DFT results

* CsNaPdP2 in C2/m: r²SCAN+rVV10 lowest optical vibration at Γ 27 cm⁻¹, highest vibration at Γ, with the longitudinal shift 527 cm⁻¹
* LaCu3SbS2 in Ama2: r²SCAN, from the Fermi surface mean plasma frequency 2.49 eV
* SbTeCl in Pnma: HSE06 theoretical band gap 1.61 eV
* HgHfF6 in I4/m: r2SCAN energy of formation -3.10 eV per atom
* NaLuGe in F-43m, temperature: 300, grain: 50: Boltzmann equation in PET-OMat, on a structure that the potential relaxed and DFT didn't mean lattice thermal conductivity at 300 K by the Boltzmann equation in a learned potential 7.11 W/(m K), lattice thermal conductivity in its best direction at 300 K by the Boltzmann equation in a learned potential 7.11 W/(m K), lattice thermal conductivity in its worst direction at 300 K by the Boltzmann equation in a learned potential 7.11 W/(m K), ratio of the best direction's lattice thermal conductivity to the worst's at 300 K by the Boltzmann equation in a learned potential 1.00, mean lattice thermal conductivity with one isotope of each element at 300 K by the Boltzmann equation in a learned potential 7.14 W/(m K), mean width of the phonons, as a share of their frequency, at 300 K by the Boltzmann equation in a learned potential 2.5 %
* LiBiO2 in C2/c: r2SCAN density-of-states mass of the electrons 2.08 mₑ, electron mass in the lightest direction 0.25 mₑ, electron mass in the heaviest direction 24.83 mₑ, electrons' distance to the next band at their edge 0.07 eV, density-of-states mass of the holes 4.30 mₑ, hole mass in the lightest direction 1.46 mₑ
* Cs4NaBiSe in R3m: HSE06 net moment 0.00 μB per atom
* Ti2AuN in P63/mmc: r²SCAN+rVV10 share of sunlight that a flat surface absorbs 41 %, plasmonic quality −ε1/ε2 at 633 nm 0.00, reflectance at 633 nm 50 %, transmittance of daylight through a film 10 nm thick 23 %, contrast of the reflectance between polarisations at 633 nm 8 points, mean ε2 of the transitions between bands from 800 to 2500 nm 48.0
* Sc16O21 in P-1: r2SCAN volume 12.0 Å³ per atom
* CsKO in F-43m: HSE06 theoretical band gap 2.95 eV
* NaSi2N3 in Imm2: HSE06 theoretical band gap 4.23 eV
* RhIrCuGe in F-43m: r2SCAN density 13.58 g/cm³, energy above competing phases 32 meV/atom, cohesive energy 5.33 eV/atom, states at Fermi level 0.31 per eV per atom
* Li3(N3)Br2 in C2/m: r2SCAN volume 16.0 Å³ per atom
* InOI in Pmmn: HSE06 theoretical least direct gap 2.37 eV
* Pb2OClF in Cmme: r2SCAN volume 21.0 Å³ per atom [observed: volume 20.61 Å³/atom (diffraction)]
* Sc2Pd6H in P4/mmm: PBEsol, quasi-harmonic to first order mean linear thermal expansion from 300 to 1000 K by PBEsol 14.2 10⁻⁶/K, mean linear thermal expansion at 300 K by PBEsol 13.1 10⁻⁶/K, mean Grüneisen parameter at 300 K by PBEsol 2.38, thermal pressure coefficient at 300 K by PBEsol 6.56 MPa/K
* Ca2(CN2)F2 in P-3m1: HSE06 volume 14.3 Å³ per atom
* K4GeSe4 in Pnma: r²SCAN+rVV10 net moment 0.00 μB per atom
* HfPd5 in P-62m: r2SCAN net moment 0.00 μB per atom
* Hf8Pd7BeSn8 in F-43m: r2SCAN net moment 0.00 μB per atom
* HfSi17N24 in Pm: r2SCAN net moment 0.00 μB per atom
* Au2ScInS4 in P2/m: r2SCAN net moment 0.00 μB per atom
* LiNi2Sn2 in P-6m2: PBEsol volume 15.0 Å³ per atom
* CsCl-type ZrZn: r2SCAN volume 18.4 Å³ per atom [observed: volume 18.56 Å³/atom (diffraction)]